First-principles data

compound  space group  theory  remark  volume [Å³ per atom]  measured
tetragonal O6 Ru1 Sn1 Sr2  I4/m  MACE-MPA-0 (machine-learned potential)  -  13.2  -
monoclinic Au1 Se1  C2/m  PET-OMAD-S (machine-learned potential)  doubtful: it relaxed to a cell whose proportions differ from the given one's by over 8%  22.3  volume = 23.02 Å³/atom (diffraction)
orthorhombic Ag1 Lu1 Se2  P2$_1$2$_1$2$_1$  MACE-MPA-0 (machine-learned potential)  -  24.3  -
CuPt-ordered InAs$_{0.5}$Sb$_{0.5}$  R3m  DFT (PBEsol)  -  31.4  -
SnGe  F-43m  PET-OMAD-S (machine-learned potential)  -  28.5  -
monoclinic ordered In$_{0.8}$Al$_{0.2}$Sb  Cm  DFT (PBEsol)  -  33.4  -
triclinic Al3 As6 B2 Ga1  P1  DFT (PBE)  -  20.2  -
half-Heusler LiZnP  -  DFT-LDA  -  14.8  volume = 16.08 Å³/atom (diffraction)
Ti4AgCu  P4/mmm  MACE-MPA-0 (machine-learned potential)  -  16.3  -
rhombohedral Al1 In1 P1 Sb1  R3m  SevenNet-l3i5+D3(BJ) (machine-learned potential)  -  27.5  -
trigonal ordered Cd$_{0.5}$Zn$_{0.5}$Se  P3m1  PET-MAD-S 1.6 (machine-learned potential)  -  25.7  -
orthorhombic O8 Si1 Ti3  Immm  DFT (PBEsol)  -  9.7  -
B1 GaAs  -  GFN1-xTB (tight binding)  -  19.6  GaAs (F-43m): volume = 22.59 Å³/atom (diffraction)
monoclinic ordered CdSe$_{0.2}$Te$_{0.8}$  Cm  Stillinger-Weber (force field)  -  32.7  -
Mn3Au3Sn2  Amm2  MACE-MPA-0 (machine-learned potential)  -  18.1  -
tetragonal ordered AlAs$_{0.5}$Sb$_{0.5}$  P-4m2  DFT (PBEsol)  -  26.0  -
orthorhombic Ag2 Li2 O1 S1  Immm  r2SCAN meta-GGA  -  17.1  -
tetragonal Au1 Co1 Mn2  P4/mmm  SevenNet-0 (machine-learned potential)  not the ground state; doubtful: it relaxed to a cell whose proportions differ from the given one's by over 8%  14.4  -
CdAg  P-6m2  DFT (PBEsol)  -  18.2  CdAg (Pm-3m): volume = 18.46 Å³/atom (diffraction)
Ga3AlP3Sb  Cm  DFT (PBEsol)  -  22.1  -
Na4BrCl3  Pm-3m  DFT (PBEsol)  -  22.9  -
monoclinic Bi1 Ge2 Sb1 Se5  Cm  PET-OMat-S (machine-learned potential)  -  27.9  -
monoclinic Mo1 S4 Ti1  Cm  PBE+D3(BJ)  -  17.3  -
HfTiGe2O8  I-4m2  DFT (PBE)  -  11.3  -
triclinic Ge1 O8 Si1 Sn1 Ti1  P1  r2SCAN meta-GGA  -  18.3  -
K4Ta3NbS12  R3m  MS2  -  23.4  -
triclinic Ge2 O8 Si1 Sn1  P-1  r2SCAN meta-GGA  -  9.6  -
HfSnS2Se2  Cm  DFT-LDA  -  23.1  -
tetragonal ordered AlSb$_{0.5}$P$_{0.5}$  P-4m2  r2SCAN meta-GGA  -  24.7  -
tetragonal Ru2 Ti1  I4$_1$/amd  DFT (PBEsol)  -  14.0  -
cubic K$_2$PtBr$_6$  Fm-3m  DFT (PBE)  -  32.8  volume = 30.80 Å³/atom (diffraction)
2H delafossite CuAlO$_2$  -  MACE-MPA-0 (machine-learned potential)  -  10.3  volume = 9.99 Å³/atom (diffraction)